DFT results

compound & space group & system & observed & theory & remark & result \\
\hline
Ga1 S1 & Pnnm & substitutional selenium impurity at the sulfur site (Se$_\text{S}$), 1 in 16 & undoped Ga1 S1 (beta polytype, hexagonal, P63/mmc): band gap 2.53 eV (300 K, photomodulated reflectance) & WC & - & calculated widest gap near the Fermi level 1.684 eV; calculated gap between filled and empty levels 1.684 eV \\
Ca2PdPtIn & C2 & - & - & BEEF-vdW & - & formation energy -0.79 eV per atom \\
Al1 Mg2 Pt1 & P6$_3$/mmc & - & - & HSE12 & - & calculated band gap 0.00 eV \\
Cl2 Mn2 S1 & C2/m & neutral chlorine vacancy (V$_\text{Cl}$), 30-atom cell & - & rVV10 & doubtful & net spin moment of the cell 0.260 μB; largest spin moment on one atom 4.292 μB \\
Nb2 S1 Se2 Sn2 Te5 & Cm & - & - & rVV10 & - & volume 29.5 Å³ per atom \\
Pt4 S1 Se4 Te3 & Pm & - & - & rVV10 & - & density of states within about 0.4 eV of the Fermi level 0.357 states/eV per atom \\
HfZr2CN2 & I4/mmm & - & - & LAK & - & density of states within about 0.4 eV of the Fermi level 0.242 states/eV per atom \\
As7 Cu6 Pb1 Pt2 Sr4 & Cm & far pair & - & MACE-MPA-0 (machine-learned potential) & doubtful: the cells may differ in a second way, such as a distortion that only some of them made, so their differences needn't come from the stated change & interaction energy of the pair (negative for attraction) -0.050 eV \\
Ba1 Ga2 Se2 Te2 & Cccm & neutral barium vacancy (V$_\text{Ba}$), 42-atom cell, from the pure elements & - & PET-MAD-S 1.6 (machine-learned potential) & - & formation energy 6.15 eV \\
In3 O6 V1 & R3 & - & - & PBEsol & - & formation energy -1.78 eV per atom \\
Ge1 Mg6 Si3 Y4 & P1 & - & - & SevenNet-l3i5 (machine-learned potential) & - & energy of mixing from Y2Mg3Si2 and Y2Mg3Ge2 in the C2/m structure -1.258 meV/atom \\
(110) Ca4 Mg1 surface & P$\bar{4}$2$_1$c & 14.9 Å film & - & HSE06 & - & work function 2.85 eV \\
Ca1 I6 Sr2 & C2/m & sheet, 1 layer & - & LDA & - & electron affinity 3.05 eV \\
(11$\bar{2}$0) Cu2 Se2 Sr1 surface & P$\bar{3}$m1 & 4.1 Å film & - & rev-vdW-DF2 & - & ionization energy 3.96 eV \\
IrCuZn6 & Pmm2 & neutral Cu vacancy, 32-atom cell & - & HSE06 & - & density of states within about 0.4 eV of the Fermi level 0.250 states/eV per atom \\
BaRh6Si4 & P-6m2 & Sn substituting for Si (9-fold site), 8.33% Sn & - & HSE06 & - & density of states within about 0.4 eV of the Fermi level 0.257 states/eV per atom \\
(10$\bar{1}$0) Bi2 Co1 In6 surface & P$\bar{6}$2m & 13.8 Å film & - & MACE-MPA-0 (machine-learned potential) & - & surface energy 0.26 J/m² \\
B3 Pd7 & P6$_3$mc & substitutional carbon impurity at the boron site (C$_\text{B}$), 1 in 12 & - & HSE06 & - & density of states within about 0.4 eV of the Fermi level 0.264 states/eV per atom \\
C6 Hf6 Mo1 N2 Ti1 & Imm2 & - & - & WC & doubtful: it includes the strain energy of another functional's geometry & energy of mixing from Hf3MoC3N and Hf3TiC3N in the Amm2 structure -0.425 meV/atom \\
Ba1 N1 Pt1 & P4$_2$/mmc & substitutional lead impurity at the platinum site (Pb$_\text{Pt}$), 1 in 8 & - & PBEsol & - & substitution energy 3.11 eV \\
RuNi2Cu & P-6m2 & neutral Ru-on-Cu antisite, 36-atom cell & - & r2SCAN & - & density of states within about 0.4 eV of the Fermi level 1.131 states/eV per atom; spin polarisation near the Fermi level -13.52 %; largest spin moment on one atom 1.382 μB \\
SrYCuSeTe2 & Cmcm & Ni substituting for Cu, 1 in 6 & - & HSE06 & doubtful: it includes the strain energy of another functional's geometry & substitution energy -0.06 eV \\
YAu & - & (100) film, about 11 Å thick, with Co for the outermost Au & - & PBEsol & - & magnetic moment 0.13 μB per atom \\
Ti4W4Co4NiPt3 & Immm & - & - & MACE-MPA-0 (machine-learned potential) & - & formation energy -0.27 eV per atom \\
S5 Sc5 Se1 & P$\bar{1}$ & substitutional hafnium impurity at the scandium site (Hf$_\text{Sc}$) (site 2 of 3), 1 in 15 & - & HISS & - & density of states within about 0.4 eV of the Fermi level 0.285 states/eV per atom \\
(100) O4 Si1 Zn2 surface & I$\bar{4}$2m & 11.8 Å film & - & HLE17 & - & electron affinity 5.98 eV \\
(10$\bar{1}$0) Al6 Co1 Ge2 surface & P$\bar{6}$2m & 5.7 Å film & - & HSE06 & - & calculated band gap 0.00 eV \\
O4 Sn2 Ti1 & P4$_2$/mbc & substitutional selenium impurity at the tin site (Se$_\text{Sn}$), 1 in 8 & undoped O4 Sn2 Ti1 (P42/mbc): band gap 1.5 eV (powder, surface photovoltage spectroscopy) & r2SCAN & - & calculated widest gap near the Fermi level 0.999 eV; calculated gap between filled and empty levels 0.999 eV \\
Mn7Fe9 & Pm-3m & - & - & r2SCAN & - & density of states within about 0.4 eV of the Fermi level 1.030 states/eV per atom; spin polarisation near the Fermi level 39.33 %; largest spin moment on one atom 2.498 μB \\
Ag1 Ca2 In1 & Fm$\bar{3}$m & - & - & r2SCAN & - & lowest optical phonon at the zone centre (negative if imaginary) 52.88 cm⁻¹ \\
Al3 As4 In3 P2 & C222 & - & - & PBEsol & - & calculated widest gap near the Fermi level 1.062 eV; calculated gap between filled and empty levels 1.062 eV \\
(110) Cl6 Cs2 Ru1 surface & Fm$\bar{3}$m & 3.6 Å film & - & PBEsol & - & surface energy 0.13 J/m² \\